{"compound": "rhombohedral MgCdSn₂O₆", "space_group": "R3, rhombohedral", "method": "GGA-PBEsol", "elastic constant C13 [GPa]": 109.3, "elastic constant C33 [GPa]": 232.6, "elastic constant C44 [GPa]": 76.98, "Poisson's ratio (Hill average)": 0.299, "longitudinal speed of sound in a polycrystal [km/s]": 6.411, "transverse speed of sound in a polycrystal [km/s]": 3.435}
{"compound": "monoclinic Ag₂PbO₂", "space_group": "C2/c, monoclinic", "system": "(010) biaxial strain, ε = +2.4%", "measured": "unstrained Ag2PbO2 (C2/c): volume 17.34 Å³/atom (diffraction)", "method": "r²SCAN+rVV10", "volume [Å³ per atom]": 17.2}
{"compound": "WSeTe", "space_group": "C2/m", "method": "r²SCAN+D3(BJ)", "lowest optical phonon at the zone centre (negative if imaginary) [cm⁻¹]": 103.9}
{"compound": "orthorhombic MgZn₂S₂Se", "space_group": "Imm2, orthorhombic", "method": "GGA-PBEsol", "remark": "without LO-TO splitting", "highest zone-center phonon [cm⁻¹]": 364}
{"compound": "tetragonal Nb₂Ti₂GeSi", "space_group": "P4mm, tetragonal", "method": "HSE06 hybrid DFT", "elastic constant C33 [GPa]": 355.4, "elastic constant C44 [GPa]": 70.50, "Poisson's ratio (Hill average)": 0.313, "longitudinal speed of sound in a polycrystal [km/s]": 6.432, "transverse speed of sound in a polycrystal [km/s]": 3.354, "elastic Debye temperature [K]": 444.7}
{"compound": "tetragonal V₄NbB₄", "space_group": "I4/m, tetragonal", "method": "WC", "computed band gap [eV]": 0.00}
{"compound": "tetragonal Ru₂Cu", "space_group": "I4/mmm, tetragonal", "method": "r²SCAN+rVV10", "computed band gap [eV]": 0.00}
{"compound": "tetragonal ordered PtSe₀.₂₅S₀.₇₅", "space_group": "I-42m, tetragonal", "method": "GGA-PBEsol", "electron effective mass [electron masses]": 0.98}
{"compound": "tetragonal RhPdAs", "space_group": "P4/nmm, tetragonal", "method": "DFT-LDA", "formation energy [eV per atom]": -0.45}
{"compound": "orthorhombic Y₃TaO₇", "space_group": "Cmcm, orthorhombic", "method": "r²SCAN+D3(BJ)", "computed smallest direct gap [eV]": 4.173}
{"compound": "orthorhombic ordered Mg₀.₂₅Zn₀.₇₅O", "space_group": "Cmmm, orthorhombic", "system": "ε_[100] = -2.4%, uniaxial", "method": "r2SCAN meta-GGA", "energy relative to the unstrained cell [meV/atom]": 4.061, "uniaxial stress, positive in tension [GPa]": -5.746}
{"compound": "GeSi3", "space_group": "R3m", "system": "+1.6% biaxial strain in the (0001) plane", "method": "PBE0", "computed smallest direct gap [eV]": 2.076}